L12 TiIr3 (Pm-3m)
functional: SCAN
cell volume per atom: 13.7 Å³/atom
expt.: volume = 14.36 Å³/atom (diffraction)